Calculated properties

delta′-NbN by PBEsol → cell parameter a 2.957 Å, cell length c 5.506 Å, density 8.515 g cm⁻³, average nearest-neighbour interatomic distance 2.193 Å, shortest nearest-neighbor distance 2.193 Å; vs lab value: a = 2.97, c = 5.55 Å (δ'); NbN (NaCl type, Fm-3m): density = 8.4 g/cm³
CuZn2GaS4 [I-42m] by PBEsol → cell parameter a 5.336 Å, cell length c 10.62 Å; vs lab value: a = 5.363, c = 10.587 Å (299 K, diffraction)
L21 Co2CrSi by PBE → cell parameter a 5.634 Å, density 7.351 g cm⁻³, average nearest-neighbour interatomic distance 2.440 Å, shortest nearest-neighbor distance 2.440 Å
GeO2 [C2], Sb_Ge defect (site 2 of 3), substituted fraction x = 1/8 by PBE → cell parameter a 8.055 Å, cell parameter along the b axis 12.50 Å, cell length c 5.489 Å, mean dopant-site bond length (CN = 4) 1.997 Å, volume change per atom 3.034 %
CoCu2Al [P4mm] by PBEsol → cell parameter a 2.902 Å, cell length c 5.460 Å
SnSiO4 [Cmmm], Bi_Sn defect, substituted fraction x = 1/4 by PBEsol → cell parameter a 6.347 Å, cell parameter along the b axis 6.515 Å, cell length c 2.994 Å, mean dopant-site bond length (CN = 6) 2.163 Å, volume change per atom 3.669 %
InGa4Sb5 [Cm] by PBEsol → cell parameter a 7.592 Å, cell parameter along the b axis 4.383 Å, cell length c 18.07 Å
AgAl3 [C2/m], Au_Ag defect, substituted fraction x = 1/9 by PBEsol → cell parameter a 5.006 Å, cell parameter along the b axis 2.901 Å, cell length c 9.128 Å, mean dopant-site bond length (CN = 12) 2.841 Å, volume change per atom 0.108 %
InGa2Al3N6 [P3m1], Fe_Ga defect (site 1 of 2), substituted fraction x = 1/6 by PBEsol → cell parameter a 3.203 Å, cell length c 15.61 Å, mean dopant-site bond length (CN = 4) 1.960 Å, volume change per atom 0.062 %
cubic Laves phase HfW2, Re_W defect, substituted fraction x = 1/16 by r2SCAN → cell parameter a 7.574 Å, mean dopant-site bond length (CN = 6) 2.666 Å, volume change per atom -0.465 %
Cu2O [Pn-3m], N_O defect, doped with 12.5% nitrogen by r2SCAN → cell parameter a 4.251 Å, mean dopant-site bond length (CN = 4) 1.804 Å, volume change per atom -0.409 %
MnFeSe2 [P-3m1] by PBE → cell parameter a 3.802 Å, cell length c 5.306 Å, density 6.719 g cm⁻³, average nearest-neighbour interatomic distance 2.522 Å, shortest nearest-neighbor distance 2.479 Å